Computed values

According to r2SCAN meta-GGA, HgV$_2$O$_6$ in C2/m has a harmonic mean of the directional hole effective masses of 2.247 mₑ.
According to optB86b-vdW, Au$_2$ZrAl in P4/mmm (at the lattice parameters of Au$_2$AgAl) (remark: doubtful) has a density of states within about 0.2 eV of the Fermi energy of 0.651 states/eV per atom and an average band velocity magnitude at E$_F$ of 5.321 10⁵ m/s.
At the PBEsol+DMFT level, CrHfAs$_2$ in P$\bar{3}$m1 shows a largest long-lived d-shell local moment in the paramagnetic state of 3.265 Bohr magnetons and a largest instantaneous d-shell moment m$_{inst}$ of 3.521 Bohr magnetons.
At the PET-MAD-S 1.6 (machine-learned potential) level, ScLiGa$_2$ in R$\bar{3}$m shows an elastic constant C$_{44}$ of 51.56 GPa, a Poisson's ratio (Hill) of 0.199, an isotropic aggregate V$_P$ of 5.304 km/s, a v$_t$ (polycrystal) of 3.250 km/s and an elastic Debye temperature θ$_D$ of 410.7 K.
At the HSE06 hybrid DFT level, MgNb$_2$O$_6$ in C2/m shows an enthalpy of formation of -2.77 eV atom⁻¹. In experiments on MgNb2O6 (Pbcn), the formation enthalpy is -2576 kJ/mol (powder, DSC heat of reaction of MgO with Nb2O5).
At the r2SCAN meta-GGA level, Nb4Ta3Mo2 in P-3m1 shows an electron-phonon resistivity at 300 K of 19.9 μΩ-cm.
At the PET-OMat-S (machine-learned potential) level, LaTi$_2$MgC in P4/mmm shows an elastic constant C$_{44}$ of 20.40 GPa, a Poisson's ratio (Hill) of 0.298, an isotropic aggregate V$_P$ of 5.348 km/s, a v$_t$ (polycrystal) of 2.870 km/s and an elastic Debye temperature θ$_D$ of 353.0 K.
According to rigid-ion Morse (force field), Ba4Sn3O10 in I4/mmm has a bulk modulus B of 126 GPa.
At the HSE06 hybrid DFT level, W2N in R-3m (at 8 GPa) shows an atomic volume of 11.7 Å3/atom.
According to HSE06 hybrid DFT, 4H-SiC (applied [0001]–[1$\bar{1}$00] shear of +1.5%) has an average nearest-neighbour interatomic distance of 1.877 Å, a d$_{min}$(C–first shell) of 1.875 Å and a longest center-to-vertex distance in the C coordination polyhedron of 1.891 Å.
At the PET-OMat-S (machine-learned potential) level, Ti$_2$VAlN$_2$ in Imm2 shows an enthalpy of formation of -0.94 eV atom⁻¹.
At the AM05 level, cubic VFeSb shows an atomic volume of 15.5 Å3/atom.